r²SCAN predicts that Li2FeO3 (C2) has an enthalpy of formation of -1.89 eV per atom.
GGA-PBE predicts that Mn3Fe3Si2 (Im-3m) has an energy above the lowest-energy combination of other phases of 96 meV atom⁻¹ and a DOS(EF) of 0.56 per eV per atom.
r²SCAN gives RbBaGdH6 (Cc) a largest atom-resolved magnetic moment of 6.85 μ_B, a saturation magnetization of 0.00 T and an energy advantage of parallel spin alignment over the best alternative arrangement of -3 meV per magnetic atom.
the Wannier-Mott model (on r2SCAN's masses and permittivity) predicts that Cs2CaBr4 (I4/mmm) has a Wannier-Mott exciton binding energy of 0.727 eV and an a_exc (Wannier-Mott) of 3.7 Å.
r²SCAN predicts that AcBC2N2 (P21/m) has a magnetic moment of 0.00 μB/atom.
r²SCAN gives BaRuTeO6 (P312) (remark: the magnetic order is undecided) a magnetic moment of 0.00 μB/atom.
r²SCAN predicts that Gd3Pd7P4 (C2/m) has an average volume per atom of 16.9 A^3/atom. In the lab, Gd3Pd7P4 (C2/m) shows a volume of 16.67 Å³/atom (293 K, diffraction).
r²SCAN predicts that LaOsGe3 (I4mm) has a magnetic moment of 0.00 μB/atom.